Computed values

GGA-PBEsol predicts that Ti3Ru2Ir (P4/mmm) has a volume per atom of 14.3 Å³/atom.
r²SCAN predicts that nickeline (NiAs) (P63/mmc) (+1.5% biaxial strain in the (10-10) plane) has a volume per atom of 14.3 Å³/atom. Experimentally, unstrained NiAs (P63/mmc) has a volume of 14.07 Å³/atom (diffraction).
HSE06+D3(BJ) predicts that triclinic C4H10Br2AuN10 (P-1) has a volume per atom of 11.6 Å³/atom.
HSE predicts that Mo2IrO6 (P-3m1) (remark: not the ground state) has a volume per atom of 9.8 Å³/atom.
r2SCAN+rVV10 gives triclinic C2H8FNOGe (P-1) (at 4.5 GPa) a volume per atom of 7.6 Å³/atom.
vdW-DF2 gives tetragonal V7Cu (I4/mmm) a volume per atom of 14.0 Å³/atom.
AM05 gives rhombohedral ZnHg6Te7 (R3m) a volume per atom of 34.4 Å³/atom.
MACE-MPA-0 (machine-learned potential) gives cubic CdO (Fm-3m) a volume per atom of 13.6 Å³/atom. Measurements on CdO (Fm-3m) find a volume of 12.94 Å³/atom (diffraction).
MACE-MPA-0 (machine-learned potential) predicts that rhombohedral GeZr6C6Sn (R3m) has a volume per atom of 17.6 Å³/atom.
MS0 gives trigonal Li3AcAs2 (P-3m1) a volume per atom of 20.0 Å³/atom.
LDA gives C19H14F6N2 (P-1) (at 0.5 GPa) a volume per atom of 9.0 Å³/atom. As measured, C19H14F6N2 (P-1) at ambient pressure has a volume of 10.38 Å³/atom (90 K, diffraction).
r2SCAN+D3(BJ) predicts that C7H3F2Sb (P21/m) has a volume per atom of 13.1 Å³/atom.